Calculated properties

Compound, Space group, System, Functional, Result, lab value
Co3Si, I4/mmm, -, PBEsol, lattice parameter a 3.525 angstrom; c 6.613 angstrom; density 8.281 g/cc; avg. NN distance rNN 2.416 angstrom; minimum atomic pair distance r_min 2.416 angstrom, -
Ti2MnIr2NiAl2, P-4m2, -, PBEsol, lattice parameter a 4.195 angstrom; c 6.003 angstrom, -
rhombohedral BaTiO3, R3m, "H-on-O substitution (H_O), site fraction 1/21", r²SCAN, lattice parameter a 5.656 angstrom; c 6.935 angstrom; mean dopant–neighbour distance over the 2 closest atoms 2.183 angstrom; relative change in volume per atom -1.507 %, -
orthorhombic MnAl6, -, "Re-on-Mn substitution (Re_Mn), site fraction 1/4", r²SCAN, lattice parameter a 7.507 angstrom; unit cell dimension b 6.451 angstrom; c 8.800 angstrom; mean dopant–neighbour distance over the 10 closest atoms 2.595 angstrom; relative change in volume per atom 1.861 %, -
K3Nb2BiO9, P-3m1, "N-on-O substitution (N_O) (next to 2 Nb), site fraction 1/18", r²SCAN, lattice parameter a 5.740 angstrom; c 7.045 angstrom; mean dopant–neighbour distance over the 2 closest atoms 2.049 angstrom; relative change in volume per atom 0.870 %, -
HfTi2N3, P-1, -, r²SCAN, lattice parameter a 3.077 angstrom; unit cell dimension b 5.341 angstrom; c 8.105 angstrom, -
SbAsTe3, C2/m, -, r2SCAN+D3(BJ), lattice parameter a 14.73 angstrom; unit cell dimension b 4.147 angstrom; c 10.33 angstrom, -
Sc2ZnGa, P4/mmm, "Si-on-Ga substitution (Si_Ga), site fraction 1/8", r²SCAN, lattice parameter a 4.695 angstrom; c 3.340 angstrom; mean dopant–neighbour distance over the 8 closest atoms 2.848 angstrom; relative change in volume per atom -0.447 %, -
AuCu2Sn, Amm2, "Li-on-Cu substitution (Li_Cu) (site 2 of 3), 6.25% Li substitution", r²SCAN, lattice parameter a 4.350 angstrom; unit cell dimension b 5.858 angstrom; c 10.04 angstrom; mean dopant–neighbour distance over the 12 closest atoms 2.801 angstrom; relative change in volume per atom -0.261 %, -
ScAgSnS4, Imma, "Ge-on-Sn substitution (Ge_Sn), site fraction 1/4", r²SCAN, lattice parameter a 7.560 angstrom; unit cell dimension b 7.571 angstrom; c 10.71 angstrom; mean dopant–neighbour distance over the 6 closest atoms 2.457 angstrom; relative change in volume per atom -1.675 %, -
RuPt6Pd, P4/mmm, -, r²SCAN, lattice parameter a 3.913 angstrom; c 7.834 angstrom, -
alpha-NiMoO4, C2/m, -, r²SCAN, lattice parameter a 9.559 angstrom; unit cell dimension b 8.747 angstrom; c 7.626 angstrom; angle β between the conventional lattice vectors a and c 114.0 degrees, "a = 9.566, b = 8.734, c = 7.649 Å (single crystal, 298 K, X-ray diffraction, on the paper's own axes)"
Sc3ZnGa2, P4/mmm, -, r²SCAN, lattice parameter a 3.316 angstrom; c 10.12 angstrom, -
V3Al, Pm-3n, "Co-on-Al substitution (Co_Al), site fraction 1/8", r²SCAN, lattice parameter a 4.763 angstrom; mean dopant–neighbour distance over the 12 closest atoms 2.613 angstrom; relative change in volume per atom -1.448 %, -
LaYNi2Ge4, C2, "As-on-Ge substitution (As_Ge) (site 1 of 4), site fraction 1/16", r²SCAN, lattice parameter a 4.233 angstrom; unit cell dimension b 16.67 angstrom; c 4.192 angstrom; mean dopant–neighbour distance over the 4 closest atoms 2.376 angstrom; relative change in volume per atom 0.211 %, -
HgCr2O4, Fd-3m, -, r²SCAN, lattice parameter a 8.709 angstrom, a = 8.65 Å (cubic F)
Cd3S2Te, Fdd2, -, HSE06, lattice parameter a 8.642 angstrom; unit cell dimension b 25.93 angstrom; c 12.18 angstrom; density 5.151 g/cc; avg. NN distance rNN 2.596 angstrom; minimum atomic pair distance r_min 2.542 angstrom, -
La5Ag4Al, P4/mmm, "Tl-on-Al substitution (Tl_Al), site fraction 1/4", r²SCAN, lattice parameter a 3.798 angstrom; c 19.35 angstrom; mean dopant–neighbour distance over the 8 closest atoms 3.393 angstrom; relative change in volume per atom 0.652 %, -
InGa7PSb7, Cm, -, r²SCAN, lattice parameter a 28.24 angstrom; unit cell dimension b 4.322 angstrom; c 7.475 angstrom, -
MgCd2Sn3O6, P1, "P-on-O substitution (P_O) (next to 2 Cd and 2 Sn), site fraction 1/12", r2SCAN+D3(BJ), lattice parameter a 5.658 angstrom; unit cell dimension b 5.280 angstrom; c 7.680 angstrom; mean dopant–neighbour distance over the 4 closest atoms 2.629 angstrom; relative change in volume per atom 3.827 %, -
YPdAs, P4/nmm, -, r²SCAN, lattice parameter a 4.125 angstrom; c 6.950 angstrom, -
AuAg6In2, C2/m, -, r²SCAN, lattice parameter a 9.481 angstrom; unit cell dimension b 4.137 angstrom; c 8.945 angstrom; density 10.86 g/cc; avg. NN distance rNN 2.906 angstrom; angle β between the conventional lattice vectors a and c 110.6 degrees, -
α-quartz SiO2, -, "Li-on-Si substitution (Li_Si), 4.17% Li substitution", r²SCAN, lattice parameter a 4.932 angstrom; c 5.416 angstrom; mean dopant–neighbour distance over the 4 closest atoms 1.837 angstrom; relative change in volume per atom 0.593 %, -
MgCd2Se3, Cm, "As-on-Se substitution (As_Se) (site 2 of 6), site fraction 1/12", r²SCAN, lattice parameter a 22.50 angstrom; unit cell dimension b 4.280 angstrom; c 7.375 angstrom; mean dopant–neighbour distance over the 4 closest atoms 2.613 angstrom; relative change in volume per atom -0.094 %, -